Computed values

According to DFT (PBEsol), Pb2CGe in P-4m2 (remark: without LO-TO splitting) has a highest optical phonon frequency at Γ of 436 cm-1.
According to DFT-LDA, Sr6SiGeO2 in Imm2 (at 2 GPa) (remark: without LO-TO splitting) has a highest optical phonon frequency at Γ of 383 cm-1.
At the rev-vdW-DF2 level, SrZrPd2 in P4/mmm, No. 123 (remark: without LO-TO splitting) shows a highest optical phonon frequency at Γ of 178 cm-1.
At the rVV10 level, 1T-niobium(IV) telluride (uniaxially strained by -0.5% along [1-100]) (remark: without LO-TO splitting) shows a highest optical phonon frequency at Γ of 245 cm-1. In experiments on unstrained NbTe2 (monoclinic distorted 1T, C2/m), the highest zone-centre phonon is 254.1 cm⁻¹ (Raman spectroscopy).
According to HSE06 hybrid DFT, In2SeS in R3m (remark: without LO-TO splitting) has a highest optical phonon frequency at Γ of 231 cm-1.
According to r2SCAN meta-GGA, La2Ge2Se in R-3m (on the lattice of La2Ge2Te) (remark: without LO-TO splitting) has a highest optical phonon frequency at Γ of 148 cm-1.
At the PET-MAD-S 1.6 (machine-learned potential) level, LaPtSn in P-6m2, No. 187 (remark: without LO-TO splitting) shows a highest optical phonon frequency at Γ of 176 cm-1.
At the r2SCAN meta-GGA level, ZrMnCoGe in F-43m, No. 216 (ε_biax = +3% in the (001) plane, all other strains zero) (remark: without LO-TO splitting) shows a highest optical phonon frequency at Γ of 245 cm-1.
At the r2SCAN meta-GGA level, YScSi2 in Amm2, No. 38 (remark: without LO-TO splitting) shows a highest optical phonon frequency at Γ of 368 cm-1.
According to HSE06 hybrid DFT, InGa3AlN5 in R3m, No. 160 (-0.8% biaxial strain parallel to (0001)) (remark: without LO-TO splitting) has a highest optical phonon frequency at Γ of 802 cm-1.
According to r2SCAN meta-GGA, CrVO4-type indium orthovanadate (remark: without LO-TO splitting) has a highest optical phonon frequency at Γ of 943 cm-1. In the lab, it shows a highest zone-centre phonon of 918 cm⁻¹ (Raman).
At the r2SCAN meta-GGA level, Sr5CaAg4Zn2 in C2/m, No. 12 (at 2 GPa) (remark: without LO-TO splitting) shows a highest optical phonon frequency at Γ of 168 cm-1.
At the DFT (PBEsol) level, MgFeNi2C in P4/mmm, No. 123 (uniaxially strained by -1.5% along [100]) (remark: without LO-TO splitting) shows a highest optical phonon frequency at Γ of 658 cm-1.
At the HSE06 hybrid DFT level, TiNb2 in Cmmm, No. 65 (remark: without LO-TO splitting) shows a highest optical phonon frequency at Γ of 240 cm-1.
At the DFT (PBEsol) level, La4Ti2MgZnN2 in I4/mmm, No. 139 (remark: without LO-TO splitting) shows a highest optical phonon frequency at Γ of 610 cm-1.
At the WC level, KTlI2 in R3m (remark: without LO-TO splitting) shows a highest optical phonon frequency at Γ of 114 cm-1.
At the SevenNet-l3i5 (machine-learned potential) level, Sc3CoAl3Ge2 in P-62m, No. 189 (+1.5% biaxial strain parallel to (10-10)) (remark: without LO-TO splitting) shows a highest optical phonon frequency at Γ of 380 cm-1.
According to HSE06 hybrid DFT, V4NbC4 in I4/m, No. 87 (remark: without LO-TO splitting) has a highest optical phonon frequency at Γ of 734 cm-1.
According to HSE06+D3(BJ), 2H-niobium(IV) sulfide (-2.4% biaxial strain parallel to (0001)) (remark: without LO-TO splitting) has a highest optical phonon frequency at Γ of 467 cm-1. Measurements on unstrained NbS2 (3-layer polytype, R3m) find a highest zone-centre phonon of 450 cm⁻¹ (Raman spectroscopy).
According to GFN1-xTB (tight binding), α-Ti in P63/mmc (+1.2% biaxial strain in the (10-10) plane) (remark: without LO-TO splitting) has a highest optical phonon frequency at Γ of 296 cm-1.
At the r2SCAN meta-GGA level, BaSr3Pd in Pm-3m, No. 221 (remark: without LO-TO splitting) shows a highest optical phonon frequency at Γ of 128 cm-1.
According to PET-OMat-S (machine-learned potential), NaInS2 in R3m, No. 160 (remark: without LO-TO splitting) has a highest optical phonon frequency at Γ of 271 cm-1. Experimentally, NaInS2 (rhombohedral layered, R-3m) has a highest zone-centre phonon of 293 cm⁻¹ (film, 300 K, Raman).
At the DFT (PBEsol) level, Li2TlGaTe4 in I-4, No. 82 (remark: without LO-TO splitting) shows a highest optical phonon frequency at Γ of 343 cm-1.
According to MACE-MPA-0 (machine-learned potential), CdZn6Te7 in R3m, No. 160 (remark: without LO-TO splitting) has a highest optical phonon frequency at Γ of 180 cm-1.
According to r2SCAN+rVV10, rhombohedral graphite (C) in R-3m (-1% uniaxial strain along [11-20]) (remark: without LO-TO splitting) has a highest optical phonon frequency at Γ of 1624 cm-1. In experiments on unstrained C (diamond, Fd-3m), the highest zone-centre phonon is 1332 cm⁻¹ (single crystal, Raman).
According to DFT (PBEsol), Y3Ru2In in P4/mmm, No. 123 (+1% biaxial strain parallel to (110)) (remark: without LO-TO splitting) has a highest optical phonon frequency at Γ of 215 cm-1.
At the PET-MAD-S 1.6 (machine-learned potential) level, TaTiC in Pmmn, No. 59 (remark: without LO-TO splitting) shows a highest optical phonon frequency at Γ of 682 cm-1.
According to r2SCAN meta-GGA, Rb2PdS2 in Immm, No. 71 (uniaxially strained by -0.5% along [100]) (remark: without LO-TO splitting) has a highest optical phonon frequency at Γ of 317 cm-1.
At the MACE-MPA-0 (machine-learned potential) level, strontium carbonate in R3m, No. 160 (uniaxial ε_[1-100] = +2%, ε⊥ = 0) (remark: without LO-TO splitting) shows a highest optical phonon frequency at Γ of 1387 cm-1. As measured, unstrained SrCO3 (Pnma) has a highest zone-centre phonon of 1546 cm⁻¹ (298 K, Raman spectroscopy).
According to PET-OMAD-S+D3(BJ) (machine-learned potential), In8PAs5Sb2 in R3m (remark: without LO-TO splitting) has a highest optical phonon frequency at Γ of 316 cm-1.
According to r2SCAN meta-GGA, LaCu2Ga in R-3m, No. 166 (remark: without LO-TO splitting) has a highest optical phonon frequency at Γ of 220 cm-1.
According to r2SCAN meta-GGA, ordered Mg0.5Hg0.5Te in Pmn21, No. 31 (remark: without LO-TO splitting) has a highest optical phonon frequency at Γ of 231 cm-1.